First-principles data

hexagonal La₂O₃ was studied in TM, where its average volume per atom equals 16.2 A^3/atom. Measurements on La2O3 (Ia-3) find a volume of 18.62 Å³/atom (diffraction).
Within DFT (PBEsol), Pb4GeSe4Te [R3m] is found to have an average volume per atom of 27.9 A^3/atom.
LaAgTiO4 [P4/nmm] (at 6 GPa) was studied in DFT (PBEsol), where its average volume per atom equals 12.5 A^3/atom. Experiment gives LaAgTiO4 (P4/nmm) at ambient pressure a volume of 13.31 Å³/atom (diffraction).
Within r2SCAN meta-GGA, rhombohedral MgSnPb₃Te₅ [R3m] (-1% strain applied along the [11-20] axis) is found to have an average volume per atom of 32.6 A^3/atom.
monoclinic ZnSiPSb [Cc] was studied in DFT (PBEsol), where its average volume per atom equals 22.5 A^3/atom.
Within DFT (PBEsol), TaV2Ni6Zn3 [Cmmm] is found to have an average volume per atom of 11.9 A^3/atom.
trigonal TiGe₃S₄Se₄ [P3m1] (pressurized to 1 GPa) was studied in rev-vdW-DF2, where its average volume per atom equals 20.6 A^3/atom.
orthorhombic Mn₄TaTi₃ [Fmmm] was studied in r²SCAN+rVV10, where its average volume per atom equals 13.2 A^3/atom.
Within DFT (PBEsol), orthorhombic In₂IrBa [Cmcm] (ε_biax = -1% in the (001) plane) is found to have an average volume per atom of 24.9 A^3/atom. When unstrained In2IrBa (Cmcm) is measured, the volume is 25.71 Å³/atom (diffraction).
trigonal PdCo₂La₆ [P-31m] was studied in SOGGA, where its average volume per atom equals 29.5 A^3/atom.
Within MACE-MPA-0+D3(BJ) (machine-learned potential), SeO2 [Pmc21] (+1.5% biaxial strain in the (100) plane) is found to have an average volume per atom of 15.2 A^3/atom. In the lab, unstrained SeO2 (P42/mbc) shows a volume of 14.65 Å³/atom (173 K, diffraction).
Within MACE-MPA-0 (machine-learned potential), tetragonal PbRuBa₂S₆ [P4/mmm] (pressurized to 2 GPa) is found to have an average volume per atom of 25.0 A^3/atom.
Within DFT (PBEsol), hexagonal Nb₅Ta₃N₈ [P-6m2] (P-6m2 ordered phase, 19% dissimilar pairs) is found to have an average volume per atom of 10.6 A^3/atom.
hexagonal CoAuO₂ [P6₃/mmc] was studied in PET-OMat-S (machine-learned potential), where its average volume per atom equals 11.2 A^3/atom.
Within HSE06 hybrid DFT, cubic SnMg₆O₈ [Fm-3m] is found to have an average volume per atom of 10.3 A^3/atom.
Within r²SCAN+rVV10, monoclinic SnSi₄O₉ [C2] (pressurized to 4.5 GPa) is found to have an average volume per atom of 10.7 A^3/atom.
cubic CO₂ [Fm-3m] (pressurized to 4 GPa) was studied in DFT-LDA, where its average volume per atom equals 6.9 A^3/atom. In experiments on CO2 (Pa-3) at ambient pressure, the volume is 14.82 Å³/atom (150 K, diffraction).
orthorhombic Co₄Nb₃Ge₄ [Immm] was studied in SevenNet-l3i5 (machine-learned potential), where its average volume per atom equals 14.1 A^3/atom.
orthorhombic BiLi₉Sb₂ [Immm] (ε_biax = +1.5% in the (001) plane) was studied in HSE06 hybrid DFT, where its average volume per atom equals 18.2 A^3/atom.
hexagonal RhSrO₃ [P6₃/mmc] was studied in DFT (PBEsol), where its average volume per atom equals 12.9 A^3/atom.
Within PET-OMat-S (machine-learned potential), tetragonal RhTa₄ [I4/m] is found to have an average volume per atom of 17.4 A^3/atom.
Cs2ZnCl3F2 [Amm2] was studied in DFT (PBEsol), where its average volume per atom equals 26.1 A^3/atom.
monoclinic SnPt₆Sr₂ [C2/m] was studied in r2SCAN meta-GGA, where its average volume per atom equals 20.0 A^3/atom.
Within HSE06 hybrid DFT, orthorhombic Zn₂MoTi₂Zr [Cmmm] is found to have an average volume per atom of 16.7 A^3/atom.
C10H8N2S [P-1] (at 3 GPa) was studied in HSE06+D3(BJ), where its average volume per atom equals 8.7 A^3/atom. In experiments on C10H8N2S (P-1) at ambient pressure, the volume is 10.49 Å³/atom (120 K, diffraction).
tetragonal Ni₃CoGe₂ [P4mm] (ε_biax = +2.4% in the (001) plane) was studied in LAK, where its average volume per atom equals 12.8 A^3/atom.
Within PET-OMat-S (machine-learned potential), orthorhombic Al₅Ru₂Ni₂Si₃ [Fmm2] is found to have an average volume per atom of 15.2 A^3/atom.
trigonal CrNb₃Zr₂N₆ [P3m1] was studied in DFT (PBEsol), where its average volume per atom equals 10.5 A^3/atom.
tetragonal Pt₉Cr₂Ti [P4/mmm] was studied in HSE06 hybrid DFT, where its average volume per atom equals 14.9 A^3/atom.
Within r2SCAN meta-GGA, cubic GaCdIr₂ [Fm-3m] is found to have an average volume per atom of 15.2 A^3/atom.
Within DFT-LDA, tetragonal BiY₂O₂ [I4/mmm] is found to have an average volume per atom of 19.0 A^3/atom.
rhombohedral Bi₆O₈S [R-3] was studied in DFT (PBEsol), where its average volume per atom equals 17.4 A^3/atom.